Ir4S3OCl4 (P3m1) was studied in rVV10, where its reciprocal of the direction-averaged inverse hole effective mass equals 1.404 m_e, its G_H equals 22.21 GPa, its Young's modulus (Voigt–Reuss–Hill average) equals 57.18 GPa, its elastic modulus C11 equals 137.1 GPa, its elastic modulus C12 equals 37.69 GPa and its elastic modulus C13 equals 27.85 GPa.

Within HSE06, monoclinic Hg₃NBr₃ (Pm, no. 6) is found to have a computed smallest direct gap of 1.262 eV.

orthorhombic W₃Ir₅ (Amm2, no. 38) was studied in optB86b-vdW, where its formation energy from the elements equals -0.32 eV per atom.

Within r2SCAN, monoclinic TaNbWAg₃ (Pm, no. 6) is found to have an average DOS within approximately ±0.2 eV of the Fermi level of 0.794 states/eV per atom, a ħω_p (directional average) of 5.851 eV and a ⟨ρλ⟩ (orientational average) of 8.075 10⁻¹⁶ Ω m².

PbZn3SSe3 (Cm) was studied in r2SCAN, where its formation energy from the elements equals -0.71 eV per atom.

Within r2SCAN, tetragonal Cr₃MnIn₂ (P4mm, no. 99) (remark: doubtful) is found to have a V/N of 16.9 Å³ per atom.

Within BEEF-vdW, monoclinic Cu₂CdGeSSe₃ (Cm, no. 8) is found to have a formation energy from the elements of -0.37 eV per atom.

rhombohedral ZnZrF₆ (R3̄, no. 148) was studied in PBEsol+U, where its V/N equals 16.2 Å³ per atom.

Within PBEsol, monoclinic Rb₂KTlI₄ (P2/m, no. 10) is found to have a V/N of 45.1 Å³ per atom.

monoclinic Ti₂MoAl₂ (C2/m, no. 12) was studied in MS0, where its formation energy from the elements equals -0.31 eV per atom.

Measurements on BaSi2 (P-3m1) find a = 4.061, c = 5.293 Å (polycrystal, powder XRD) and a density of 4.26 g/cm³ (high-pressure form, EuGe2 type). trigonal BaSi2 (P-3m1) was studied in r2SCAN, where its a-axis lattice constant equals 4.057 angstrom, its lattice parameter c equals 5.378 angstrom, its ρ equals 4.191 g/cm³, its mean distance to the closest neighbouring atom equals 2.733 angstrom, its shortest bond length from Si to its first coordination sphere equals 2.442 angstrom and its first-shell Si bond distance (max.) equals 2.442 angstrom.

Fe2Co3Ge (P-3m1) (-2% uniaxial strain along [0001]) was studied in HSE06, where its computed bandgap energy equals 0.00 eV.